TaC in P3m1 | PET-OMAD-S (machine-learned potential) | cell volume per atom: 13.8 A^3/atom; vs observed: TaC (Fm-3m): volume 11.04 Å³/atom (diffraction)
ordered PbS$_{0.5}$Se$_{0.5}$ in R-3m, rhombohedral | PBEsol | cell volume per atom: 27.0 A^3/atom
Ag2S in Cmcm, -1.2% biaxial strain in the (100) plane | MACE-MPA-0 (machine-learned potential) (remark: doubtful: it relaxed to a cell whose proportions differ from the given one's by over 8%) | cell volume per atom: 22.7 A^3/atom; vs observed: unstrained Ag2S (P21/c): volume 18.93 Å³/atom (diffraction)
Nb$_{2}$GeS in Imm2, orthorhombic | PBEsol | cell volume per atom: 16.2 A^3/atom
Fe$_{2}$CoNi in P4/mmm, tetragonal | LDA | cell volume per atom: 10.0 A^3/atom
CdSiSe$_{2}$ in P-6m2, hexagonal | LDA | cell volume per atom: 24.0 A^3/atom
ordered Sn$_{0.125}$Si$_{0.375}$Ge$_{0.5}$ in I-42m, tetragonal | GFN1-xTB (tight binding) | cell volume per atom: 24.0 A^3/atom
Be$_{2}$TiGeO$_{6}$ in R3, rhombohedral | MACE-MPA-0 (machine-learned potential) | cell volume per atom: 9.7 A^3/atom
indium sulfide (In$_{2}$S$_{3}$) in Cc, monoclinic | PBEsol | cell volume per atom: 25.4 A^3/atom; vs observed: In2S3 (R-3c): volume 21.83 Å³/atom (diffraction)
ZrPd$_{3}$Si$_{3}$Ge in Pm, monoclinic | PET-MAD-S 1.6 (machine-learned potential) | cell volume per atom: 15.8 A^3/atom
Sr$_{2}$InSbO$_{6}$ in P4/mmm, tetragonal | PBE+D3(BJ) | cell volume per atom: 14.2 A^3/atom
SrCaRu$_{2}$O$_{6}$ in Amm2, orthorhombic, +1.6% uniaxial deformation along [001] | MACE-MPA-0 (machine-learned potential) | cell volume per atom: 12.1 A^3/atom
K2LiScCl6 in Fm-3m | LDA | cell volume per atom: 22.8 A^3/atom
InAl$_{5}$N$_{6}$ in R3, rhombohedral | PBEsol | cell volume per atom: 11.3 A^3/atom
Y2PdCdSn4 in P4/mmm | PET-OMat-S (machine-learned potential) | cell volume per atom: 23.8 A^3/atom
BaMgB8 in Pmn21 | PBE | cell volume per atom: 10.8 A^3/atom
grattarolaite (Fe$_{3}$PO$_{7}$), biaxial ε$_{∥}$ = -1.2%, (0001) plane | PET-OMat-S (machine-learned potential) (remark: not the ground state) | cell volume per atom: 12.0 A^3/atom; vs observed: unstrained Fe3PO7 (R3m): volume 11.54 Å³/atom (diffraction)
Bi2Te3 in R-3m, -1% biaxial strain in the (0001) plane | GFN1-xTB (tight binding) | cell volume per atom: 30.1 A^3/atom; vs observed: unstrained Bi2Te3 (R-3m): volume 33.95 Å³/atom (diffraction)
trigonal YLuAl2O6 (yttrium lutetium aluminum oxide) in P-3m1, trigonal, under biaxial strain of -1% in the (10-10) plane | PBEsol | cell volume per atom: 11.4 A^3/atom
SrCaSn2O6 in I-42m | MACE-MPA-0 (machine-learned potential) | cell volume per atom: 13.3 A^3/atom
Al4PSbAs2 in I-4, +2.4% biaxial strain in the (001) plane | PBEsol | cell volume per atom: 24.2 A^3/atom
ordered Si$_{0.25}$Ge$_{0.75}$ in P3m1, trigonal, biaxial ε$_{∥}$ = -0.75%, (0001) plane | MACE-MPA-0 (machine-learned potential) | cell volume per atom: 22.4 A^3/atom
ordered Ge$_{0.6}$Si$_{0.4}$ in R3m, rhombohedral, biaxial ε$_{∥}$ = +3%, (100) plane | SevenNet-l3i5 (machine-learned potential) | cell volume per atom: 23.1 A^3/atom
GeBi$_{2}$S$_{2}$Te$_{2}$ in I-4m2, tetragonal | PBE | cell volume per atom: 28.7 A^3/atom